Simulation summary

## CrAlS3 (Cmc21)
PBEsol0 results
theoretical energy band gap: 2.7 eV

## KC (No. 189)
DD-PBE0 results
theoretical energy band gap: 6.9 eV

## GaS (R-3m)
rev-vdW-DF2 results
theoretical energy band gap: 1.3 eV
experiment: GaS (3-layer polytype, R-3m): band gap = 2.55 eV (film, room-temperature photoluminescence)

## RbZnSbCl6 (No. 149)
r2SCAN0 results
theoretical energy band gap: 5.1 eV